Computed values

Compound, Symmetry, System, Functional, Result, experiment
LiRuN, P6_3mc, under +1.6% of biaxial strain in the (0001) plane (on the ordered crystal's own axes), PBEsol, unit-cell parameter a 3.212 angstrom; c lattice constant 8.441 angstrom, -
ordered Mg0.2Zn0.8O, I4/mmm, "(110) surface plane, 8.5 Å film", PBEsol, IP 5.01 eV, -
Te2GeO6, P2_1/c, "(010) surface plane, 10.3 Å film", PBEsol, average nearest-neighbor distance 1.896 angstrom; film thickness (nucleus to nucleus) 9.077 angstrom; minimum nearest-neighbour distance 1.805 angstrom, -
ordered Ge0.125Si0.875, Pm, "Ge-site As (As_Ge), 1 in 4", GFN1-xTB (tight binding), theoretical width of the largest electronic gap close to EF 0.364 eV; theoretical energy of the lowest unoccupied state relative to the highest occupied state 0.000 eV, -
SC16 GaAs, -, "neutral As monovacancy (V_As), 32-atom cell, As-rich", PBEsol, formation energy 2.02 eV, -
MoAs, -, "slab cut parallel to the (001) plane, about 10 Å thick, with Nb for the outermost Mo", PBE, density of states N(E) averaged over approximately EF ± 0.2 eV 0.803 states/eV per atom, -
TiWCN, P3m1, "W-site Ta (Ta_W), 25% Ta", PBE, unit-cell parameter a 2.935 angstrom; c lattice constant 5.605 angstrom; average nearest-neighbor distance at the 6-coordinate dopant site 2.205 angstrom; change in cell volume per atom 1.149 %, -
ordered Hf0.5Ti0.5N, Pmmm, "N-site C (C_N) (next to 2 Hf and 4 Ti), under +0.5% of biaxial strain in the (100) plane ({110} on the underlying cubic axes), 1 in 16", PBEsol, unit-cell parameter a 3.088 angstrom; b lattice parameter 3.111 angstrom; c lattice constant 4.389 angstrom; average nearest-neighbor distance at the 6-coordinate dopant site 2.165 angstrom; change in cell volume per atom 0.216 %, -
ZnTe, F-43m, "(110) surface, 8.7 Å film", WC, electron affinity 3.50 eV, ZnTe (F-43m): electron affinity 3.53 eV
Ag, Fm-3m, "(111) surface, 16.8 Å film", PBE, average nearest-neighbor distance 2.920 angstrom; film thickness (nucleus to nucleus) 14.29 angstrom; minimum nearest-neighbour distance 2.915 angstrom, -
Ni3Sn4, C2/m, "(001) surface plane, 5.0 Å film", PBEsol, surface energy 1.02 J/m2, -
CuSnO2, Pm, "neutral Sn monovacancy (V_Sn) (site 3 of 3), 24-atom cell", SCAN, density of states N(E) averaged over approximately EF ± 0.4 eV 0.401 states/eV per atom, -